Computed values

We ran PBE+D3(BJ) on As2STe2 (R3m) and found that its V/N is 23.9 A^3/atom.
When Sc2InAlN4 (R3m) (+1% (0001) biaxial strain) is calculated with DFT-PBEsol, the V/N is 11.0 A^3/atom.
When LuYO3 (P3m1) is calculated with DFT-PBE, the V/N is 13.2 A^3/atom.
When NiCu4Zn5 (P4/mmm) is calculated with DFT-PBE, the V/N is 12.9 A^3/atom.
When SiC (R3m) is measured, the volume is 10.33 Å³/atom (diffraction). When SiC (carborundum) (P3m1) is calculated with DFT-PBE, the V/N is 10.9 A^3/atom.
When Ba2PbSnCl8 (P4mm) is calculated with PBE+D3(BJ), the V/N is 28.5 A^3/atom.
When MnFeCo4Ni2 (P3m1) (-2% (0001) biaxial strain) is calculated with MEAM (force field), the V/N is 11.0 A^3/atom.
We ran DFT-PBE on SnSi2O6 (C2) and found that its V/N is 14.4 A^3/atom.
When CoCuGeSi (Pm) (+1.6% uniaxial strain along [010]) is calculated with DFT-PBE, the V/N is 13.6 A^3/atom.
We ran PBE+D3+SOC on CdHgSe2 (R3m) and found that its V/N is 28.4 A^3/atom.
Experiment gives Si (Ia-3) a volume of 18.26 Å³/atom (diffraction). When Si (elemental silicon) (Ia-3) is calculated with PET-MAD-S 1.6 (machine-learned potential), the V/N is 18.4 A^3/atom.
We ran revPBE on GaAl6P7 (R3m) ([1-100] axis strained uniaxially by +1%) and found that its V/N is 21.4 A^3/atom.
When D022 vanadium trialuminide (+1.2% (001) biaxial strain) is calculated with DFT (LDA), the V/N is 14.3 A^3/atom.
When CdZnTe2 (P3m1) is calculated with DFT-PBEsol, the V/N is 31.0 A^3/atom.
When InGa2AlP4 (Pm) (+1% (010) biaxial strain) is calculated with GFN1-xTB (tight binding), the V/N is 23.2 A^3/atom.
We ran RPBE on ZrTi2N2O (I4mm) (+0.5% biaxial strain in the (100) plane) and found that its V/N is 11.0 A^3/atom.
We ran PET-OMat-S (machine-learned potential) on ZrTiN2 (Pmmn) and found that its V/N is 10.9 A^3/atom.
When In2GaAs3 (Imm2) is calculated with PBE+D4, the V/N is 26.5 A^3/atom.
We ran DFT-PBEsol on CaMn2Se3 (P-3m1) (remark: not the ground state) and found that its V/N is 20.9 A^3/atom.
We ran DFT (LDA) on SnZnO2 (P-4m2) and found that its V/N is 14.1 A^3/atom.
We ran DFT-PBEsol on BiNbSe4 (Cmmm) and found that its V/N is 27.5 A^3/atom.
When BN (F-43m) is measured, the volume is 5.91 Å³/atom (diffraction). When BN (boron nitride) (P-6m2) is calculated with DFT (LDA), the V/N is 8.6 A^3/atom.
We ran rev-vdW-DF2 on AgCuAl2 (P2/m) (-2.4% biaxial strain in the (001) plane) and found that its V/N is 15.0 A^3/atom.
When CSi2 (I4/mmm) is calculated with PET-OMat-S (machine-learned potential), the V/N is 16.7 A^3/atom.